Calculated properties

[GGA-PBEsol] TlAlSe2 in I4/mcm, +2.25% biaxial strain in the (100) plane: unit cell dimension c = 6.473 Å, mass per unit volume = 6.221 g cm⁻³, mean nearest-neighbour distance = 2.636 Å, minimum first-shell distance around Se = 2.435 Å, maximum distance from Se to its first-shell neighbors = 2.435 Å, strain along the (100) plane normal = -1.613 %; vs expt.: unstrained TlAlSe2 (I4/mcm): a = 8.131, c = 6.325 Å
[GGA-PBEsol] H2HgGeO4 in #26: E_f = -1.10 eV per atom
[GGA-PBEsol] NiAs-type MoN in P63/mmc, -0.8% biaxial strain in the (11-20) plane: strain along the (11-20) plane normal = 0.642 %
[rSCAN] Ga6BSi2 in #189 (remark: doubtful): mean density of states in a window of roughly ±0.2 eV centred on EF = 0.336 states/eV per atom
[GGA-PBE] AgBiI4 in #74, shear strain of +4.5% between the [100] and [001] directions: calculated minimum direct band gap = 1.231 eV; vs expt.: AgBiI4 (alloy, Fd-3m): smallest direct gap 1.8 eV (film, UV-vis absorption)
[GGA-PBEsol] TiMo3Al2C2 in #156, [0001] axis strained uniaxially by +2%: lattice parameter a = 2.983 Å, unit cell dimension c = 13.69 Å, mass per unit volume = 6.511 g cm⁻³, mean nearest-neighbour distance = 2.267 Å, minimum first-shell distance around Mo = 2.100 Å, maximum distance from Mo to its first-shell neighbors = 2.106 Å
[GGA-PBEsol] ordered In0.5Ga0.5AlO3 in #146, +2.4% uniaxial deformation along [0001], cell otherwise fixed: calculated electronic band gap = 2.91 eV
[MACE-MPA-0+D3(BJ) (machine-learned potential)] ZnTe in #180: average volume per atom = 25.4 Å3/atom; vs expt.: ZnTe (F-43m): volume 28.08 Å³/atom (diffraction)
[SCAN] PtSi in P63/mmc (remark: doubtful: it includes the strain energy of another functional's geometry): E_f = -0.74 eV per atom; vs expt.: PtSi (Pnma): formation enthalpy -120 kJ/mol (298.15 K)
[r²SCAN] AuCuSnBi in #156, +2% equibiaxial strain in (11-20): mean density of states in a window of roughly ±0.2 eV centred on EF = 0.414 states/eV per atom, Fermi velocity averaged over the Fermi surface = 8.424 10⁵ m/s, energy difference ΔE with respect to the unstrained lattice = 5.088 meV/atom, average in-plane normal stress (+ tensile, − compressive) = 1.756 GPa
[WC] HfSnO4 in Cmmm: lowest optical phonon frequency at Γ (imaginary shown as negative) = 100.2 cm⁻¹
[SevenNet-0 (machine-learned potential)] ZrW3C2 in #194: elastic constant C44 = 54.92 GPa